First-principles data

When substitutional Sb on the Si site in ordered CoSi0.25Ge0.75 (R3, No. 146) (1/4 substitution) is calculated with PBE, the cell length a is 6.555 Å, the c lattice constant is 8.008 Å, the average bond length at the dopant site (13 nearest neighbors) is 2.731 Å and the relative change in mean atomic volume is 2.679 %.
We ran LDA on ordered Zr0.5Ti0.5O2 (I-4m2, No. 119) and found that its cell length a is 3.860 Å, its c lattice constant is 10.07 Å, its mass density is 4.493 g/cm^3, its average distance from each atom to its closest neighbor is 1.965 Å and its shortest interatomic contact is 1.950 Å. When Zr0.5Ti0.5O2 (orthorhombic, Pbcn) is measured, the density is 5.06 g/cm³.
We ran PBE on AgCuZn2 (P4/mmm, No. 123) and found that its cell length a is 3.014 Å, its c lattice constant is 6.431 Å, its mass density is 8.588 g/cm^3, its average distance from each atom to its closest neighbor is 2.621 Å and its shortest interatomic contact is 2.569 Å.
When substitutional Na on the Hf site in HfZr2N3 (P-3m1, No. 164) (25% Na doping) is calculated with PBE, the cell length a is 3.249 Å, the c lattice constant is 16.09 Å, the average bond length at the dopant site (6 nearest neighbors) is 2.583 Å and the relative change in mean atomic volume is 2.214 %.
When MgCd2ZnO4 (Pm) is calculated with PBEsol, the cell length a is 5.275 Å, the lattice parameter b is 3.409 Å and the c lattice constant is 6.130 Å.
We ran rev-vdW-DF2 on substitutional N on the S site in TiMoS2Te2 (P-6m2, No. 187) (1/8 substitution) and found that its cell length a is 3.273 Å, its c lattice constant is 13.57 Å, its average bond length at the dopant site (3 nearest neighbors) is 2.036 Å and its relative change in mean atomic volume is -2.445 %.
We ran LDA on Ta5VC6 (C2/m, No. 12) and found that its cell length a is 13.49 Å, its lattice parameter b is 3.093 Å, its c lattice constant is 6.175 Å, its mass density is 13.60 g/cm^3, its average distance from each atom to its closest neighbor is 2.160 Å and its β (conventional cell) is 103.2 deg.
When theta-tantalum(III) nitride (P-6m2, No. 187) is calculated with r²SCAN, the cell length a is 2.940 Å, the c lattice constant is 2.889 Å, the mass density is 14.97 g/cm^3, the average distance from each atom to its closest neighbor is 2.229 Å and the average distance d_avg from Ta to the 6 nearest atoms is 2.229 Å. As measured, it has a = 2.934, c = 2.883 Å (powder XRD refinement). As measured, TaN (phase not stated) has a density of 14 g/cm³.
We ran PBE+D3(BJ) on HfSSe (P3m1, No. 156) and found that its cell length a is 3.660 Å and its c lattice constant is 5.913 Å.
When ordered Na0.5Li0.5MnS2 (Pmm2, No. 25) is calculated with PBE (remark: not the ground state), the cell length a is 3.479 Å, the lattice parameter b is 5.295 Å and the c lattice constant is 7.651 Å.
We ran r²SCAN on Hf8C5 (R-3m, No. 166) and found that its cell length a is 6.555 Å and its c lattice constant is 15.97 Å.
When F substituting for O in CaRh2O4 (Fd-3m) (12.5% F) is calculated with PBE, the cell length a is 9.027 Å, the average bond length at the dopant site (4 nearest neighbors) is 2.325 Å and the relative change in mean atomic volume is 2.645 %.
We ran PBEsol on HgSe (R3m) (under -1.2% of biaxial strain in the (111) plane) and found that its cell length a is 4.294 Å and its c lattice constant is 10.74 Å.
We ran PBEsol on RuFe2Pd (P4/mmm) (remark: not the ground state) and found that its cell length a is 2.973 Å, its c lattice constant is 5.884 Å, its mass density is 10.19 g/cm^3, its average distance from each atom to its closest neighbor is 2.544 Å and its shortest interatomic contact is 2.522 Å.
We ran LDA on caesium chloride (Cmmm, No. 65) (at a (110) biaxial strain of -3%) and found that its cell length a is 5.453 Å, its lattice parameter b is 5.741 Å and its c lattice constant is 3.856 Å.
We ran r²SCAN on P substituting for N (next to 2 Hf and 4 Zr) in HfZr3N4 (Cmmm) (6.25% P) and found that its cell length a is 6.542 Å, its lattice parameter b is 9.239 Å, its c lattice constant is 3.261 Å, its average bond length at the dopant site (6 nearest neighbors) is 2.450 Å and its relative change in mean atomic volume is 3.272 %.
We ran PBE on BaSb2 (C2/m, No. 12) and found that its cell length a is 9.279 Å, its lattice parameter b is 4.967 Å, its c lattice constant is 4.882 Å, its mass density is 5.630 g/cm^3, its average distance from each atom to its closest neighbor is 3.227 Å and its β (conventional cell) is 93.37 deg.
When CdS (P-3m1) is calculated with PBE, the cell length a is 3.883 Å and the c lattice constant is 6.478 Å.
We ran PBEsol on Ag2In3 (P-3m1, No. 164) and found that its cell length a is 4.687 Å, its c lattice constant is 5.830 Å, its mass density is 8.386 g/cm^3, its average distance from each atom to its closest neighbor is 2.841 Å and its shortest interatomic contact is 2.836 Å.
We ran PBE+D3(BJ) on ordered BiSbSe1.5Te0.5S (Pm, No. 6) and found that its cell length a is 7.045 Å, its lattice parameter b is 4.071 Å, its c lattice constant is 9.794 Å, its mass density is 6.638 g/cm^3, its average distance from each atom to its closest neighbor is 2.817 Å and its β (conventional cell) is 103.8 deg.
When WZ indium monophosphide is calculated with PBE, the cell length a is 4.206 Å and the c lattice constant is 6.900 Å. In experiments on InP (P63mc), a = 4.142, c = 6.801 Å (nanostructure, X-ray diffraction).
When NaTlO2 (R-3m, No. 166) is calculated with PBEsol, the cell length a is 3.367 Å and the c lattice constant is 16.50 Å. Measurements on NaTlO2 (R-3m) find a = 3.35, c = 16.5 Å (α-NaFeO2 type).
When Na3Cl2I (P-3m1) (under +2.4% of biaxial strain in the (0001) plane (on the ordered crystal's own axes)) is calculated with PBE, the cell length a is 4.328 Å and the c lattice constant is 10.14 Å.
When WMoRu6 (P-6m2) is calculated with PBE, the cell length a is 5.496 Å and the c lattice constant is 4.359 Å.
We ran PBEsol on substitutional P on the Se site (4-fold site) in potassium tetraselenoantimonate (R3c, No. 161) (1/16 substitution) and found that its cell length a is 11.46 Å, its c lattice constant is 13.26 Å, its mean distance between the dopant and the closest atom is 2.444 Å and its relative change in mean atomic volume is -0.394 %.
When Ga6AsSb5 (Pm, No. 6) is calculated with PBEsol, the cell length a is 7.391 Å, the lattice parameter b is 4.279 Å and the c lattice constant is 10.45 Å.
When Pt substituting for Ni in C16 Zr2Ni (I4/mcm) (12.5% Pt) is calculated with PBE, the cell length a is 6.539 Å, the c lattice constant is 5.264 Å, the average bond length at the dopant site (10 nearest neighbors) is 2.797 Å and the relative change in mean atomic volume is 1.453 %.
We ran PBE+D3(BJ) on ordered W0.75Mo0.25S0.5Se1.5 (Pm, No. 6) and found that its cell length a is 5.622 Å, its lattice parameter b is 3.247 Å and its c lattice constant is 12.64 Å.
When SbInSe2Te (R3m, No. 160) is calculated with PBE+D3(BJ), the cell length a is 4.126 Å and the c lattice constant is 27.91 Å.
When Al2BP3 (P3m1, No. 156) is calculated with r²SCAN, the cell length a is 3.653 Å and the c lattice constant is 9.123 Å.
We ran rVV10 on substitutional vanadium on the Mo site in ordered W0.5Mo0.5S0.5Se1.5 (Pmn21, No. 31) (1/4 substitution) and found that its cell length a is 3.325 Å, its lattice parameter b is 5.750 Å, its c lattice constant is 12.88 Å, its average bond length at the dopant site (6 nearest neighbors) is 2.499 Å and its relative change in mean atomic volume is -0.662 %.
We ran PBEsol on Zn2Ti3O8 (R-3m, No. 166) and found that its cell length a is 5.945 Å, its c lattice constant is 14.09 Å, its mass density is 4.646 g/cm^3, its average distance from each atom to its closest neighbor is 1.943 Å and its shortest interatomic contact is 1.931 Å. In experiments on ZnTi1.5O4 (alloy, spinel, Fd-3m), the density is 4.52 g/cm³ (X-ray density).